Calculated properties

We ran r2SCAN + SOC on Na2Ni3Se4 (Fmmm) and found that its energy separation of the spin-split valence bands is 0.00 meV, its spin-splitting coefficient αVB is 0.00 eV Å, its conduction band spin-splitting energy is 0.00 meV and its spin-splitting parameter α of the conduction band is 0.00 eV Å.

When BaNiPdSb2 (I-4m2) is calculated with r²SCAN, the bare Drude plasma energy is 4.38 eV, the lowest principal unscreened plasma frequency is 4.20 eV, the ħω of the lowest plasmon is 12.31 eV, the LSPR quality factor −ε′/ε″ (λ = 633 nm) is 0.14, the solar absorptance αs (opaque) is 49 % and the visible transmittance T_vis at a film thickness of 10 nm is 42 %.

When Li3Sc2TiS6 (C2/m) is calculated with r²SCAN, the net magnetic moment μ is 0.00 μ_B/atom.

We ran r²SCAN on ScIrGa2 (Cmcm) and found that its DOS(EF) (with SOC) is 0.54 per eV per atom.

When IrPdBi6 (R-3) is calculated with r2SCAN+rVV10, the modulus of the bismuth nuclear quadrupole coupling e²Qq/h is 373 MHz and the highest nuclear quadrupole resonance frequency of bismuth is 60.5 MHz.

When CeNiUO6 (P-31c) is calculated with r2SCAN+U shifted to the HSE06 gap, the refractive index extrapolated to infinite wavelength is 2.27, the ε_inf is 5.15, the index of refraction at 589 nm is 2.39, the double refraction at long wavelengths is 0.015, the refractive-index anisotropy at 589 nm is 0.003 and the reciprocal dispersive power is 12.

When C7H5Br2NO2 (P-1) is calculated with r2SCAN+rVV10, the EFG tensor eigenvalue Vzz for N is -10.1 ×10²¹ V/m², the N quadrupolar asymmetry parameter ηQ is 0.80, the modulus of the nitrogen nuclear quadrupole coupling e²Qq/h is 4.99 MHz and the highest nuclear quadrupole resonance frequency of nitrogen is 4.73 MHz.

We ran r²SCAN on Sc2W4Ge3C3 (C2/c) and found that its ⟨V_Bader⟩(Sc) is 9.8 Å³, its ⟨V_Bader⟩(W) is 14.2 Å³, its ⟨V_Bader⟩(Ge) is 19.6 Å³ and its ⟨V_Bader⟩(C) is 10.8 Å³.

We ran r²SCAN on Sc5Mg2Pd2Ag (P4/mbm) and found that its hyperbolic bandwidth is 0.00 eV and its average interband ε₂ between 800 and 2500 nm is 38.

We ran r²SCAN on ScGeO (P4/nmm) and found that its ⟨V_Bader⟩(Sc) is 9.7 Å³, its ⟨V_Bader⟩(Ge) is 23.8 Å³ and its ⟨V_Bader⟩(O) is 13.4 Å³.

We ran r2SCAN shifted to the HSE06 gap on KCdP3O9 (P-6c2) and found that its ordinary refractive index at 589 nm is 1.56 and its RI at 589 nm (along c) is 1.58.

We ran r2SCAN+rVV10 on C7H14Br2O3 (Pmn2_1) and found that its B0 is 10 GPa.

We ran r²SCAN on Hf5TiC5 (C2/m) and found that its ħω_p is 3.32 eV, its rms Fermi velocity ⟨v_F²⟩^(1/2) is 4.38 ×10⁵ m/s, its ρλ is 21.3 ×10⁻¹⁶ Ω m², its minimum plasma frequency is 2.91 eV, its maximum Drude plasma frequency is 3.77 eV and its ρ0λ along the best axis is 17.5 ×10⁻¹⁶ Ω m².

We ran r²SCAN on MnPt2Cu (P4/mmm) and found that its magnitude of ms(Mn) with SOC is 3.95 Bohr magnetons.

We ran r2SCAN shifted to the HSE06 gap on FrTl(SO4)2 (R-3) and found that its refractive index extrapolated to infinite wavelength is 1.69, its ε_inf is 2.86, its index of refraction at 589 nm is 1.72, its double refraction at long wavelengths is 0.023, its refractive-index anisotropy at 589 nm is 0.029 and its reciprocal dispersive power is 32.

We ran r²SCAN on AgAu2O4 (I41/a) and found that its 4d-projected electron count per Ag site in the occupied bands is 9.5, its occupied Ag 4d band center relative to the valence band maximum is -2.95 eV, its 5d-projected electron count per Au site in the occupied bands is 8.8, its occupied Au 5d band center relative to the valence band maximum is -4.69 eV, its 2p-projected electron count per O site in the occupied bands is 4.9 and its occupied O 2p band center relative to the valence band maximum is -3.81 eV.

We ran r2SCAN+rVV10 on Ca4Sb2N (I4/mmm) and found that its single-crystal elastic constant C11 is 103 GPa, its single-crystal elastic constant C12 is 25.2 GPa, its single-crystal elastic constant C13 is 28.3 GPa, its single-crystal elastic constant C33 is 102 GPa, its single-crystal elastic constant C44 is 17.5 GPa and its single-crystal elastic constant C66 is 38.6 GPa.

When MnFeCo14 (Cmmm) is calculated with r²SCAN, the DOS(EF) is 0.83 per eV per atom.

We ran r²SCAN on NaSb5O8 (P-1) and found that its cell volume per atom is 17.3 Å^3/atom. Experiment gives it a volume of 16.66 Å³/atom (diffraction).

We ran r²SCAN on YScAg2 (P4/mmm) and found that its bare Drude plasma energy is 4.66 eV, its lowest principal unscreened plasma frequency is 3.99 eV, its ħω of the lowest plasmon is 11.23 eV, its LSPR quality factor −ε′/ε″ (λ = 633 nm) is 0.51, its solar absorptance αs (opaque) is 40 % and its visible transmittance T_vis at a film thickness of 10 nm is 51 %.

We ran r2SCAN+rVV10 on AgAu2InTe4 (I-42m) and found that its formation energy per atom is -0.09 eV atom⁻¹.

When LiCoRuF6 (P-31c) is calculated with HSE, the computed band gap is 2.65 eV.

When AuO (P2_1/c) is calculated with r2SCAN+rVV10, the in-plane electron mass is 2.1 m_0, the electron effective mass for density of states calculations is 3.6 m_0, the conduction-band effective DOS at 300 K is 1.7e+20 cm⁻³, the E_CB2 − E_CB1 is 0.60 eV, the hole mass is 0.68 m_0 and the hole mass mh along the layers is 0.55 m_0.

When Pb5I2F8 (R3m) is calculated with r2SCAN + SOC, the energy separation of the spin-split valence bands is 0.00 meV and the conduction band spin-splitting energy is 410 meV.

When SrPb2NpO6 (R3) is calculated with r2SCAN+U, the μ_Np is 1.08 Bohr magnetons.

We ran r²SCAN on In2WO6 (P2/c) and found that its energy separation ΔE to the next valence band is 0.00 eV.

When Ca2RhVO6 (P21/c) is calculated with r²SCAN, the 4d-projected electron count per Rh site in the occupied bands is 7.2, the occupied Rh 4d band center relative to the valence band maximum is -2.84 eV, the 3d-projected electron count per V site in the occupied bands is 2.9, the occupied V 3d band center relative to the valence band maximum is -4.70 eV, the 2p-projected electron count per O site in the occupied bands is 5.0 and the occupied O 2p band center relative to the valence band maximum is -3.69 eV.

We ran r2SCAN+rVV10 on Na3Bi2USe6 (C2/m) and found that its cell volume per atom is 26.6 Å^3/atom.

When lithium borocarbide (P6_3/mmc) is calculated with r²SCAN, the energy separation ΔE to the next valence band is 0.00 eV.

We ran r2SCAN+rVV10 on RbAuGeS3 (C2/m) and found that its average electron effective mass is 0.55 m_0.

When Nb2Co2Pd (P4/mbm) is calculated with r²SCAN, the largest on-site spin moment (sphere-integrated) is 0.76 Bohr magnetons, the splitting between spin-up and spin-down bands averaged over the top 1 eV of filled states is 0.061 eV, the average spin splitting in the lowest 1 eV of unoccupied states is 0.069 eV, the largest transport spin polarization is 38 % and the E(best non-AM order) − E(best AM order) is 6.3 meV per magnetic atom.

When C6Te2F12 (P2_1/c) is calculated with r2SCAN+rVV10, the 2p-projected electron count per C site in the occupied bands is 1.8, the occupied C 2p band center relative to the valence band maximum is -7.44 eV, the 5s-projected electron count per Te site in the occupied bands is 1.8, the occupied Te 5s band center relative to the valence band maximum is -9.98 eV, the 5p-projected electron count per Te site in the occupied bands is 3.6 and the occupied Te 5p band center relative to the valence band maximum is -1.72 eV.